First-principles data

According to r²SCAN, AuPd5Te in P4/mmm, no. 123 has a states at the Fermi level of 0.46 per eV per atom.

At the r²SCAN level, Au5CaGe2 in Immm, no. 71 shows an electrons per atom (filled shells, Au 5d) of 9.7, a band centre from the Fermi level (filled shells, Au 5d) of -4.74 eV, an electrons per atom (filled shells, Ge 4s) of 1.6, a band centre from the Fermi level (filled shells, Ge 4s) of -8.97 eV, an electrons per atom (filled shells, Ge 4p) of 3.2 and a band centre from the Fermi level (filled shells, Ge 4p) of -3.76 eV.

According to r2SCAN+U, cerium scandium borate (CeSc3(BO3)4) in R32, no. 155 has a distance to the next valence band of its spin of 1.84 eV and a distance to the valence top of the other spin of 1.84 eV.

At the r²SCAN level, InMgCaBa in F-43m, no. 216 shows a unscreened plasma energy of free electrons of 3.77 eV, a lowest plasmon of 9.40 eV, a plasmonic quality −ε1/ε2 at 633 nm of 0.28, a sunlight absorbed by an opaque piece of 40 %, a daylight through a 10 nm film of 27 % and a mean interband ε2 from 800 to 2500 nm of 26.

According to r²SCAN, Gd2OSeF2 in P6_3/m, no. 176 has a bulk modulus of 93 GPa.

At the r2SCAN+rVV10 shifted to the HSE06 gap level, β-tin monoselenide in Cmcm, no. 63 shows a theoretical onset above band gap of 0.30 eV, an onset of direct absorption at 10 per μm of 1.44 eV, a direct absorption at 589 nm of 59 per μm and an efficiency of an ideal solar cell 0.5 μm thick by direct absorption of 11.2 %.

At the r2SCAN+rVV10 level, Ag2CaTe2 in P-3m1, no. 164 shows a shear modulus of 16.2 GPa, a Young's modulus of 43.9 GPa, a Poisson ratio of 0.35, a density of 6.28 g/cm³, a hydrostatic bulk modulus of 49.5 GPa and a universal anisotropy index of 0.34.

At the r2SCAN+rVV10 level, PdSe6I2 in P-1, no. 2 shows an electrons per atom (filled shells, Pd 4d) of 9.0, a band centre from the valence band top (filled shells, Pd 4d) of -2.52 eV, an electrons per atom (filled shells, Se 4p) of 4.0, a band centre from the valence band top (filled shells, Se 4p) of -3.37 eV, an electrons per atom (filled shells, I 5p) of 5.3 and a band centre from the valence band top (filled shells, I 5p) of -2.05 eV.

According to r²SCAN, Bi2Au9La in R-3m, no. 166 has a mean Bader charge (La) of 1.79 e, a mean Bader charge (Au) of -0.30 e and a mean Bader charge (Bi) of 0.47 e.

At the r²SCAN level, NpPtPbO6 in P-31c, no. 163 shows a sizes of spin moments (with spin-orbit coupling, Np) of 0.98 μB.

According to r2SCAN+rVV10, PtBaP in P2_1/c, no. 14 has an interband ε2 (0.5 eV) of 1.3, an interband ε2 (0.75 eV) of 4.5, an interband ε2 (1 eV) of 11, an interband ε2 (1.25 eV) of 23, an interband ε2 (1.5 eV) of 21 and an interband ε2 (2 eV) of 14.

According to r2SCAN shifted to the HSE06 gap + SOC, matlockite (lead chlorofluoride) in P4/nmm, no. 129 has a refractive index at 589 nm (across c) of 2.22 and a refractive index at 589 nm (along c) of 2.09. As measured, it has a refractive index of 2.145 (matlockite, single crystal, at 589.3 nm, in the basal plane, prism method) and a refractive index of 2.006 (at 589 nm, along c).

At the r²SCAN level, CoSc3 in Immm, no. 71 shows a mean Bader basin volume (Sc) of 15.4 Å³ and a mean Bader basin volume (Co) of 30.3 Å³.

According to r²SCAN, Ba4PdO in C2/c has an electrons per atom (filled shells, Ba 5p) of 5.9, a band centre from the Fermi level (filled shells, Ba 5p) of -14.25 eV, an electrons per atom (filled shells, Pd 4d) of 9.7, a band centre from the Fermi level (filled shells, Pd 4d) of -2.84 eV, an electrons per atom (filled shells, O 2p) of 5.3 and a band centre from the Fermi level (filled shells, O 2p) of -3.61 eV.

At the r²SCAN level, Hg3Rb4F10 in I4/mmm, no. 139 shows a distance to the next valence band of 0.00 eV.

According to r²SCAN, Pb2BO3F in P6_3/m, no. 176 has an electron density of states mass of 1.5 m_e, an effective density of conduction states at 300 K of 4.4e+19 per cm³, a distance to the next conduction band of 0.23 eV, a hole mass of 3.0 m_e, a hole density of states mass of 11 m_e and an effective density of valence states at 300 K of 8.9e+20 per cm³.